When the (100) surface of InNiAg in I4mm (film thickness 7.9 Å) is calculated with PET-OMat-S (machine-learned potential), the surface energy σ is 1.00 J m-2. We ran PBE on the (001) surface of HfSiO4 in P2_1/c (film thickness 5.0 Å) and found that its mean nearest-neighbour distance is 1.782 angstrom, its separation of the film's two opposite outermost atomic planes is 3.867 angstrom and its closest atom–atom distance is 1.686 angstrom. We ran PBEsol on Ga4TeSeS2 in Pm and found that its direction-averaged hole mass mh (harmonic mean) is 0.615 m_0 and its highest zone-center phonon frequency of the computed cell is 370.5 cm-1. Experiment gives Zr (α (hcp), P63/mmc) a mean surface energy of 1.9 J/m². We ran PBEsol on the (11-20) surface of alpha-Zr in P63/mmc (6.4 Å film) (remark: doubtful: the cells may differ in a second way, such as a distortion that only some of them made, so their differences needn't come from the stated change) and found that its surface energy σ is 1.79 J m-2. When a neutral native Se interstitial (Se_i) in HgCdSSe in P3m1 (36-atom host supercell, chemical potentials taken from the elemental phases) is calculated with PBEsol (remark: doubtful: it includes the strain energy of another functional's geometry), the formation enthalpy is 1.67 eV. Measurements on Y (P63/mmc) find a work function of 3.1 eV (photoelectric measurement). When the (10-11) surface of hexagonal close-packed Y (film thickness 8.2 Å) is calculated with r2SCAN, the WF is 3.19 eV. When PdAgLiH2 in Cmcm is calculated with r2SCAN, the formation energy is -0.20 eV per atom. When a two-dimensional crystal of SnHfSe4 in P2/m (2 ML) is calculated with LDA, the electronic DOS in a window of about ±0.2 eV centered on the Fermi energy is 0.252 states/eV per atom.